With r2SCAN, we obtain for YZr2CuGa2 [Cmcm] an elastic shear modulus of 47 GPa and a modulus of elasticity in tension of 121 GPa.
Calculations on cubic Mn3PN4 [P-43m] with r2SCAN yield a mean atomic volume of 11 Å^3/atom.
Calculations on orthorhombic RaNi2P4 [Immm] with r2SCAN yield a magnetic moment per atom of 0.0 μB per atom.
With r2SCAN+rVV10, we obtain for VCl3 [R-3] (remark: the magnetic order is undecided) a maximum magnetic moment on an individual atom of 1.72 Bohr magnetons, a magnetisation μ_0M of 0.26 T and an energy by which FM order is favored over the best competing order of 1 meV per magnetic atom.
With r2SCAN, we obtain for Hf2Ni2Sn [P-3m1] a mean atomic volume of 18 Å^3/atom.
Calculations on MnNbO4 [Pc] with r2SCAN+U yield a maximum magnetic moment on an individual atom of 3.32 Bohr magnetons, a magnetisation μ_0M of 0.00 T and an energy by which FM order is favored over the best competing order of -6.4 meV per magnetic atom.
With r2SCAN, we obtain for Ca2Cd3Zn [P63/mmc] an E_form of -0.3 eV/atom.
With r2SCAN+rVV10, we obtain for orthorhombic thallium calcium chloride [Pnma] a calculated smallest valence-to-conduction band separation at the same k-point of 4.83 eV.
With r2SCAN with spin-orbit coupling, self-consistent, we obtain for trigonal Rb2MnOsH6 [P-3m1] a magnetic anisotropy constant K (r²SCAN, self-consistent) of -2.70 MJ/m³ and a self-consistent r2SCAN magnetic anisotropy energy per magnetic atom of -2.672 meV.
Calculations on cubic Na2BaPb [Fm-3m] with r2SCAN+rVV10 yield a bulk modulus B_0 of 22 GPa.
With r2SCAN, we obtain for tetragonal LiMgNi4Ge2 [P4/mmm] an E_form of -0.3 eV/atom.
With PBE, we obtain for monoclinic Li2MnF5 [C2/c] a mean atomic volume of 11 Å^3/atom. As measured, it has a volume of 10.62 Å³/atom (diffraction).